First-principles data

| Formula | Space group | Case | experimental value | Theory | Remark | Cell volume per atom [Å³ per atom] |
|---|---|---|---|---|---|---|
| rock-salt lanthanum arsenide | - | (001) in-plane biaxial strain of +1.5% | unstrained LaAs (Fm-3m): volume = 29.09 Å³/atom (diffraction) | vdW-DF-cx | - | 29.8 |
| ScAgBr4 | P2/m, No. 10 | -0.8% uniaxial strain parallel to [001] | - | PET-MAD-S 1.6+D3(BJ) (machine-learned potential) | - | 28.2 |
| ScIn2AlO6 | Cm, No. 8 | +1% uniaxial strain parallel to [100] | - | PBE | - | 13.2 |
| antifluorite magnesium plumbide | - | - | volume = 26.62 Å³/atom (diffraction) | r²SCAN | - | 26.5 |
| Pt3Fe | P4/mmm, No. 123 | (001) in-plane biaxial strain of +1.2% | unstrained Pt3Fe (Pm-3m): volume = 14.42 Å³/atom (diffraction) | PBE | - | 15.0 |
| Al3B5C | Amm2 | - | - | PET-MAD-S 1.6 (machine-learned potential) | - | 8.3 |
| ordered W0.25Mo0.75S2 | Cm, No. 8 | +1.5% uniaxial strain parallel to [001] | - | GFN1-xTB (tight binding) | doubtful: it relaxed to a cell whose proportions differ from the given one's by over 8% | 17.6 |
| CdHg3S2Te2 | Cmm2, No. 35 | - | - | r²SCAN | - | 30.5 |
| SrFe2TiO6 | R3, No. 146 | - | - | MACE-MPA-0 (machine-learned potential) | - | 11.8 |
| YIn2AlN4 | I4/mmm, No. 139 | - | - | PBEsol | - | 12.1 |
| Ta2NbC3 | P-3m1 | - | - | PBE | - | 11.2 |
| SnGe2C | R3m | - | - | rev-vdW-DF2 | - | 20.3 |
| MnHg2Ga2 | Fmmm, No. 69 | (001) in-plane biaxial strain of -1.2% | - | MACE-MPA-0 (machine-learned potential) | not the ground state | 21.3 |
| ordered Sc0.5In0.5N | R-3m, No. 166 | (0001) in-plane biaxial strain of -0.8% | - | PBE | - | 12.2 |
| HfZrN2O | Cm, No. 8 | (010) in-plane biaxial strain of +1.5% | - | PBEsol | - | 12.0 |
| Sc2GeSiO7 | Cm, No. 8 | (001) in-plane biaxial strain of +3% | - | rigid-ion Morse (force field) | - | 12.5 |
| NaLaZr2O6 | Cm, No. 8 | - | - | PBE | - | 14.3 |
| ordered Ga0.75Al0.25N | Pm, No. 6 | external pressure of 5 GPa | - | GFN1-xTB (tight binding) | - | 12.2 |
| NaLiNb2O6 | R3, No. 146 | - | - | MACE-MPA-0 (machine-learned potential) | - | 12.0 |
| CdMgZn2Se4 | P-42m, No. 111 | (110) in-plane biaxial strain of +2.4% | - | PBE | - | 26.7 |
| GeBiSbTe4 | I-4m2, No. 119 | - | - | RPBE | - | 35.0 |
| cadmium metagermanate | R-3c, No. 167 | (0001) in-plane biaxial strain of +1% | unstrained CdGeO3 (C2/c): volume = 13.41 Å³/atom (diffraction) | PBEsol | - | 10.5 |
| SbGaN2 | P3m1, No. 156 | - | - | PBEsol | - | 15.8 |
| yttrium scandate | P6_3/mmc, No. 194 | - | - | PBE | - | 13.7 |
| argutite (germanium dioxide) | - | - | volume = 9.20 Å³/atom (diffraction) | revPBE+D3 | - | 9.9 |
| Ge2SiC | Pmm2, No. 25 | external pressure of 5 GPa | - | GFN1-xTB (tight binding) | - | 17.1 |
| TiIr3O8 | Cmmm | +2% uniaxial strain along [001] | - | SevenNet-0 (machine-learned potential) | - | 11.0 |
| BaPd2SbBi | Pmm2, No. 25 | (001) in-plane biaxial strain of +2.4% | - | PBE | - | 26.6 |
| ordered Si0.5Ge0.5 | P6_3mc, No. 186 | (0001) in-plane biaxial strain of -1.5% | - | Tersoff (force field) | - | 20.8 |
| CdHgSSe | P3m1, No. 156 | - | - | r²SCAN | - | 27.5 |
| WNb3 | P4/mmm, No. 123 | (100) in-plane biaxial strain of -0.8% | - | PBEsol | - | 16.9 |
| calcium nitride bromide | R-3m, No. 166 | - | - | PBEsol | - | 19.8 |